HSE run on LiBO2 (P21/c, #14) finished: volume = 10 Å^3/atom; vs experimental value: volume 9.26 Å³/atom (diffraction)
GGA-PBE run on CaRhTe (P63/mmc, #194) finished: volume = 24 Å^3/atom
r²SCAN+U run on Pb2FeTaO6 (C2, #5) finished: volume = 14 Å^3/atom
a Pourbaix diagram (r²SCAN+U, with tabulated energies of ions and oxides) run on LaCoO3 (P-1, #2), pH: 14 finished: aqueous decomposition free energy ΔG_pbx at 1.23 V and pH 14 = 0.10 eV per atom, mole fraction of constituent elements other than O and H leached or evolved as gas at 1.23 V, pH 14 = 0.0 %, PBR based on oxygen-containing solid products (pH 14, 1.23 V) = 1.8
HSE run on AgBiP2Se6 (R-3, #148) finished: calculated band gap = 2.0 eV; vs experimental value: band gap 1.4 eV (powder, 295 K, diffuse reflectance)
r²SCAN run on YNi2Ge (P63/mmc, #194) finished: formation energy per atom = -0.6 eV per atom
r²SCAN+rVV10 run on KTiBr5 (R32, #155) finished: formation energy per atom = -1.5 eV per atom
GGA-PBE run on AgMnSbO6 (P312) finished: magnetic moment per atom = 0.1 Bohr magnetons per atom
GGA-PBE run on YNi2Ge2 (I4/mmm, #139), ISPIN = 1 finished: volume = 16 Å^3/atom
r²SCAN run on KFeZr2Se5 (P21/m, #11) finished: formation energy per atom = -1.3 eV per atom
r²SCAN run on La4Ni7Sn8 (P-42m, #111) finished: volume = 21 Å^3/atom
r²SCAN run on Al(OH)F2 (C2, #5) finished: formation energy per atom = -2.9 eV per atom
HSE run on NaTlF4 (I41/amd, #141) finished: calculated minimum direct band gap = 4.15 eV
r²SCAN run on Cs2Cd3Te4 (Ibam, #72) finished: crystallographic density Dx = 5.21 g cm⁻³, crystal binding energy relative to isolated atoms = 2.41 eV per atom; vs experimental value: Cs2Cd3Te4 (phase not stated): density 5.54 g/cm³
r²SCAN run on Lu2O2(CN2) (P-3m1) finished: calculated minimum direct band gap = 4.29 eV
r²SCAN+rVV10 run on PbICl (P-62m, #189) finished: elastic shear modulus = 9.7 GPa, Young's modulus = 26.9 GPa
HSE run on K2CuAlSb2 (Ibam) finished: calculated minimum direct band gap = 0.43 eV
r²SCAN run on Ba2PdF6 (Cmce, #64) finished: crystallographic density Dx = 5.01 g cm⁻³, signed distance to the hull of all other phases (positive above) = -3 meV atom⁻¹, crystal binding energy relative to isolated atoms = 4.77 eV per atom
r²SCAN+rVV10 run on CrBO3 (R-3c) finished: calculated minimum direct band gap = 2.66 eV
HSEsol run on CuGaGeS4 (I-4) finished: calculated minimum direct band gap = 2.97 eV, crystallographic density Dx = 3.97 g cm⁻³, signed distance to the hull of all other phases (positive above) = 3 meV atom⁻¹; vs experimental value: CuGaGeS4 (tetragonal): density 3.88 g/cm³ (calculated from lattice parameters, X-ray)
r²SCAN+U run on Ba2HfMoO6 (I4/mmm, #139) finished: largest local moment = 1.08 Bohr magnetons, volume magnetization μ0M = 0.00 T, ferromagnetic stabilization energy relative to the lowest competing magnetic order = -43.6 meV per magnetic atom
r²SCAN+U+rVV10 run on Pb8FeSi6O21 (C2/c, #15) (remark: the magnetic order is undecided) finished: largest local moment = 3.51 Bohr magnetons, volume magnetization μ0M = 0.08 T
r²SCAN run on LuNiPb (Pnma) finished: elastic shear modulus = 35 GPa, Young's modulus = 93 GPa
r²SCAN+rVV10 run on VBr2 (P312, #149) finished: crystallographic density Dx = 4.79 g cm⁻³, signed distance to the hull of all other phases (positive above) = 58 meV atom⁻¹, crystal binding energy relative to isolated atoms = 3.86 eV per atom; vs experimental value: VBr2 (P-3m1): cohesive energy 3.81 eV per atom (heats of formation); VBr2 (hexagonal, P-3m1): density 4.58 g/cm³
r²SCAN+rVV10 run on KMnCl3 (Pnma, #62) finished: calculated minimum direct band gap = 3.49 eV
r²SCAN run on Ca4Cu3Zn2P5 (P63/mmc, #194) finished: bulk modulus B0 = 79 GPa
GGA-PBE run on NaHP2O6 (P-1, #2) finished: calculated band gap = 5.4 eV
GGA-PBE run on Sc3W15In2 (P4/mmm, #123) finished: magnetic moment per atom = 0.0 Bohr magnetons per atom
r²SCAN+rVV10 run on Pb3TeI4 (P-3m1, #164) finished: crystallographic density Dx = 6.46 g cm⁻³, signed distance to the hull of all other phases (positive above) = 5 meV atom⁻¹, crystal binding energy relative to isolated atoms = 2.87 eV per atom
r²SCAN+U run on NaFeW2O8 (P2/c) finished: largest local moment = 3.96 Bohr magnetons, volume magnetization μ0M = 0.00 T, ferromagnetic stabilization energy relative to the lowest competing magnetic order = -1 meV per magnetic atom; vs experimental value: ordered moment 4.5 μB (single crystal, for Fe, 1.6 K, single-crystal neutron diffraction)
r²SCAN run on spinel-type Li2MoO4 finished: elastic shear modulus = 40 GPa, Young's modulus = 101 GPa
r²SCAN run on TaBe2B2 (I4/mmm, #139) finished: formation energy per atom = -0.4 eV per atom